crystal, space group, case, functional, remark, result, experiment
α-Ta, -, -, r2SCAN, -, N(E) within ~0.2 eV of EF 1.266 states/eV per atom; mean Fermi velocity ⟨vF⟩ 6.125 10⁵ m/s, -
Si₂CGe, P3m1, -, revTPSS, -, N(E) within ~0.2 eV of EF 0.250 states/eV per atom; mean Fermi velocity ⟨vF⟩ 5.797 10⁵ m/s, -
GdHgPb, P6₃/mmc, -, PBE, doubtful, N(E) within ~0.2 eV of EF 0.922 states/eV per atom; spin polarization near the Fermi level -63.76 %, -
TlBiS₂, P6₃/mmc, lattice fixed to that of TlInS₂, AM05, -, N(E) within ~0.2 eV of EF 0.032 states/eV per atom, -
Mo₂N, R3̄m, under biaxial strain of -1.5% in the (0001) plane, PBEsol, -, N(E) within ~0.2 eV of EF 0.556 states/eV per atom; mean Fermi velocity ⟨vF⟩ 4.099 10⁵ m/s, -
Y2Ti2O3S3, P-4m2, at 5 GPa, PBE, -, N(E) within ~0.2 eV of EF 0.497 states/eV per atom; spin polarization near the Fermi level -12.59 %; maximum site-projected spin moment 0.245 μ_B, -
CrZn₃As₂Cl₂, Cmm2, -, LDA, -, N(E) within ~0.2 eV of EF 0.254 states/eV per atom; spin polarization near the Fermi level 78.08 %; maximum site-projected spin moment 3.538 μ_B, -
Ga₄N, P4̄3m, -, rSCAN, -, N(E) within ~0.2 eV of EF 0.473 states/eV per atom, -
CuNi, P4/mmm, -, PBE, -, N(E) within ~0.2 eV of EF 0.912 states/eV per atom; spin polarization near the Fermi level -58.60 %; maximum site-projected spin moment 0.617 μ_B, -
C15 Au₂Bi, -, -, revTPSS, -, N(E) within ~0.2 eV of EF 0.229 states/eV per atom, -
FeCo₂, R3m, under biaxial strain of -3% in the (101̄0) plane, vdW-DF2, -, N(E) within ~0.2 eV of EF 0.932 states/eV per atom; spin polarization near the Fermi level -37.34 %; maximum site-projected spin moment 2.635 μ_B, -
Ru₃Ir, P3̄m1, under biaxial strain of -1% in the (112̄0) plane, vdW-DF-cx, -, N(E) within ~0.2 eV of EF 0.815 states/eV per atom, -
AlB2-type LuSi₂, -, under biaxial strain of +1.5% in the (0001) plane, PBE+D3, -, N(E) within ~0.2 eV of EF 0.516 states/eV per atom; mean Fermi velocity ⟨vF⟩ 7.176 10⁵ m/s; total energy per atom referenced to zero strain 3.749 meV/atom; half-trace of the in-plane stress tensor (compression negative) 2.862 GPa, -
FeIrPt₂, Fm3̄m, -, WC, -, N(E) within ~0.2 eV of EF 1.236 states/eV per atom; mean Fermi velocity ⟨vF⟩ 2.966 10⁵ m/s; spin polarization near the Fermi level -7.31 %; maximum site-projected spin moment 2.983 μ_B, -
LaGeGa, I-4m2, on the lattice of LaGeSi, PBEsol, -, N(E) within ~0.2 eV of EF 0.394 states/eV per atom, -
anti-CdI2-type Ag₂O, -, under biaxial strain of +3% in the (0001) plane, r2SCAN, -, N(E) within ~0.2 eV of EF 0.548 states/eV per atom; mean Fermi velocity ⟨vF⟩ 3.903 10⁵ m/s; total energy per atom referenced to zero strain 3.947 meV/atom; half-trace of the in-plane stress tensor (compression negative) 1.540 GPa, -
LaFePtGe₂, I4̄m2, under biaxial strain of +1.5% in the (001) plane, PBE, -, N(E) within ~0.2 eV of EF 0.830 states/eV per atom; spin polarization near the Fermi level -37.69 %; maximum site-projected spin moment 2.229 μ_B; total energy per atom referenced to zero strain 3.242 meV/atom; half-trace of the in-plane stress tensor (compression negative) 2.064 GPa, -
LaTiO₂S, P4/mmm, -, LDA, -, N(E) within ~0.2 eV of EF 0.398 states/eV per atom, -
Co₂Si, P6₃/mmc, at 16 gigapascals, rSCAN, -, N(E) within ~0.2 eV of EF 0.678 states/eV per atom, -
Cd₃Zn₅, Pmm2, at 6 gigapascals, PBEsol, -, N(E) within ~0.2 eV of EF 0.242 states/eV per atom, -
Ti₅Te₂Se₂, C2/m, under biaxial strain of -2.4% in the (100) plane, PBEsol, -, N(E) within ~0.2 eV of EF 0.698 states/eV per atom; total energy per atom referenced to zero strain 9.646 meV/atom; half-trace of the in-plane stress tensor (compression negative) -3.632 GPa, -
LiBe₂SiGe, P4/nmm, "-1.5% biaxial strain in (001), no Poisson relaxation", r2SCAN, doubtful, N(E) within ~0.2 eV of EF 0.194 states/eV per atom, -
Hg2AsI, R-3m, -, WC, -, N(E) within ~0.2 eV of EF 0.435 states/eV per atom; mean Fermi velocity ⟨vF⟩ 6.011 10⁵ m/s, -
HfTi₃Si₃Ge, Pm, -, WC, -, N(E) within ~0.2 eV of EF 0.301 states/eV per atom, -
hcp Ni, P6₃/mmc, at 4.5 gigapascals, PBEsol, -, N(E) within ~0.2 eV of EF 1.951 states/eV per atom; mean Fermi velocity ⟨vF⟩ 2.010 10⁵ m/s; spin polarization near the Fermi level -82.76 %; maximum site-projected spin moment 0.649 μ_B, "Ni (Fm-3m) at ambient pressure: ordered moment = 0.62 μB (for Ni, neutron scattering)"
Nb, Im-3m, -, PBE, -, N(E) within ~0.2 eV of EF 1.539 states/eV per atom; mean Fermi velocity ⟨vF⟩ 5.524 10⁵ m/s, -
Ni₃Pb₂, R3̄m, -, MS2, -, N(E) within ~0.2 eV of EF 0.715 states/eV per atom, -
FeB-type TiB, -, under biaxial strain of +1% in the (001) plane, PBE+rVV10L, -, N(E) within ~0.2 eV of EF 0.493 states/eV per atom, -
Au₂In₃, C2/m, at 0.5 gigapascals, optB86b-vdW, -, N(E) within ~0.2 eV of EF 0.363 states/eV per atom, -
zincblende GaBi, -, -0.8% uniaxial strain parallel to [001], PBEsol+D3(BJ), "doubtful: the k-mesh, or the interpolation on it, may be too coarse", N(E) within ~0.2 eV of EF 0.084 states/eV per atom, -
TaNb₂C₃, Immm, -2.25% uniaxial strain parallel to [001], LDA, -, N(E) within ~0.2 eV of EF 0.340 states/eV per atom, -
NaTiNI, R3m, -, r2SCAN, -, N(E) within ~0.2 eV of EF 0.231 states/eV per atom; mean Fermi velocity ⟨vF⟩ 2.483 10⁵ m/s; spin polarization near the Fermi level 87.89 %; maximum site-projected spin moment 0.859 μ_B, -